First-principles data

## orthorhombic HfSi8Ta2Ti4V (Cmmm, orthorhombic)
GGA-PBEsol results
density: 7.110 g/cm³
mean distance to the nearest neighbour: 2.571 Å
lattice constant a: 7.163 Å
lattice constant b: 8.808 Å
lattice constant c: 7.458 Å
mean distance from V to its 12 nearest neighbours: 2.723 Å

## Li2PdGa (F-43m), (110) surface, 12.8 Å film
PET-MAD-S 1.6 (machine-learned potential) results
surface energy: 0.96 J/m2

## AgSc, (110) surface slab, about 7 Å thick, with Zn for the outermost Sc
GGA-PBEsol results
work function: 4.21 eV

## monoclinic CaO6PbTiZr (Pm, monoclinic)
GGA-PBEsol results
volume: 13.3 Å³/atom

## trigonal HfSTe (P3m1, trigonal)
vdW-DF-C09 results
volume: 25.4 Å³/atom

## niobium (Nb), (001) surface slab, about 12 Å thick, with Fe for the outermost Nb
r2SCAN+rVV10 results
density of states within about 0.2 eV of the Fermi level: 1.028 states/eV per atom
spin polarisation near the Fermi level: 9.79 %
largest spin moment on one atom: 2.877 μB

## KNa2AuO2 (Pnnm), (001) surface, 5.9 Å film
GGA-PBE results
ionization potential: 3.19 eV

## MgCl2 (P42/mnm), neutral Mg interstitial, under -1% of biaxial strain in the (001) plane, 24-atom cell
HSE06@PBE results
calculated widest gap near the Fermi level: 3.030 eV
calculated gap between filled and empty levels: 2.533 eV
experiment: undoped MgCl2 (R-3m): band gap = 9.2 eV

## tetragonal Pb4S4SeSn(1 0 0) (I4mm, tetragonal), 8.5 Å film
HSEsol results
calculated band gap: 1.73 eV

## trigonal AlInNSb(11-20) (P3m1, trigonal), 7.8 Å film
r²SCAN results
remark: doubtful: it includes the strain energy of another functional's geometry
surface energy: 0.18 J/m2

## orthorhombic gold(III) oxide (Au2O3) (Fdd2, orthorhombic), (0 1 0)-oriented surface, 9.6 Å film
PBE+D4 results
electron affinity: 6.26 eV

## hexagonal titanium (Ti) (P6/mmm, hexagonal), (11-20)-oriented surface, 11.3 Å film
PW91 results
surface energy: 2.15 J/m2
experiment: Ti (phase not stated): mean surface energy = 1.7 J/m² (high temperature, printed temperature unit doubtful)

## monoclinic Pb5S2Se3 (C2/m, monoclinic), Bi dopant on a Pb site (next to 3 S and 3 Se), 1 in 15
r²SCAN results
substitution energy: 1.29 eV

## tetragonal HfRu2Sc (P4/mmm, tetragonal)
GGA-PBEsol results
remark: doubtful: it includes the strain energy of another functional's geometry
formation energy: -0.69 eV/atom

## hexagonal manganese bismuth (MnBi) (P63/mmc, hexagonal)
GGA-PBE results
lattice constant a: 4.314 Å
lattice constant c: 5.749 Å
density: 9.457 g/cm³
mean distance to the nearest neighbour: 2.875 Å
shortest distance between two atoms: 2.875 Å
experiment: a = 4.3, c = 6.12 Å (NiAs type), density = 9040 kg/m³ (NiAs type)

## orthorhombic N2NbTa(1 0 0) (Imm2, orthorhombic), 7.3 Å film
GGA-PBEsol results
surface energy: 3.32 J/m2

## L12 Au3Pt
r²SCAN results
remark: doubtful: it includes the strain energy of another functional's geometry
energy of mixing from Pt and Au in the Fm-3m structure: 36.35 meV/atom

## cerussite (lead carbonate), (0 1 0)-oriented surface, 7.7 Å film
HSE06@PBE results
electron affinity: 2.81 eV

## anti-CdCl2-type cesium oxide(11-20), 4.1 Å film
HSEsol results
calculated smallest direct gap: 1.669 eV
experiment: bulk Cs2O (R-3m): smallest direct gap = 2.2 eV (powder, 4.2 K, optical absorption)

## monoclinic GeN4Si2(0 1 0) (P21/m, monoclinic), 7.4 Å film
HSE06@PBE results
calculated smallest direct gap: 2.245 eV

## tetragonal niobium arsenide (NbAs) (I41md, tetragonal), Si dopant on an As site, 1 in 18
r²SCAN results
calculated gap between filled and empty levels: 0.000 eV

## monoclinic GeO12Si4Sn (C2, monoclinic)
r²SCAN results
volume: 13.5 Å³/atom

## C14 Os2Y
vdW-DF results
remark: doubtful: it includes the strain energy of another functional's geometry
formation energy: -0.38 eV/atom
experiment: formation enthalpy = -74.4 kJ/mol (powder, direct synthesis calorimetry at 1473 K)

## trigonal lanthanum yttrium oxide (LaYO3) (P3m1, trigonal), (11-20)-oriented surface, 5.7 Å film
GGA-PBE results
electron affinity: 1.41 eV

## HgZn3S3Se (P3m1), Au substituting for Hg, 1 in 4
LDA results
remark: doubtful: the moment doesn't fit the electron count, so bands are partly filled on this k-mesh
net spin moment of the cell: 0.560 μB
largest spin moment on one atom: 0.084 μB

## hexagonal AuZn(10-10) (P63/mmc, hexagonal), 6.8 Å film
RPBE results
density of states within about 0.2 eV of the Fermi level: 0.297 states/eV per atom

## hexagonal LaLi4Rb (P6/mmm, hexagonal)
AM05 results
density of states within about 0.2 eV of the Fermi level: 0.829 states/eV per atom

## rhombohedral Ge3Si5 (R3m, rhombohedral), neutral antisite Si on the Ge sublattice (site 3 of 3), 32-atom cell, Si-rich
r²SCAN results
remark: doubtful: it includes the strain energy of another functional's geometry
formation energy: 0.08 eV

## Fe4Ni (C2/m), (100) surface, 11.6 Å film
GGA-PBE results
work function: 4.11 eV

## dhcp aluminum(0001) (P63/mmc, hexagonal), 11.7 Å film
GGA-PBEsol results
mean distance to the nearest neighbour: 2.834 Å
distance between the film's outermost nuclei: 9.459 Å
shortest distance between two atoms: 2.834 Å

## CuZnCdScS4 (I-4)
PET-OMat-S+D3(BJ) (machine-learned potential) results
shear modulus (Hill average): 16.25 GPa
Young's modulus (Hill average): 45.36 GPa
highest zone-centre vibration of the computed cell: 355.9 cm⁻¹
energy of mixing from CuZn2ScS4 and CuCd2ScS4 in the I-42m structure: 0.589 meV/atom
Poisson's ratio (Hill average): 0.396
longitudinal speed of sound in a polycrystal: 4.823 km/s

## rhombohedral Al4NiRu (R-3m, rhombohedral)
PET-OMat-S (machine-learned potential) results
volume: 16.1 Å³/atom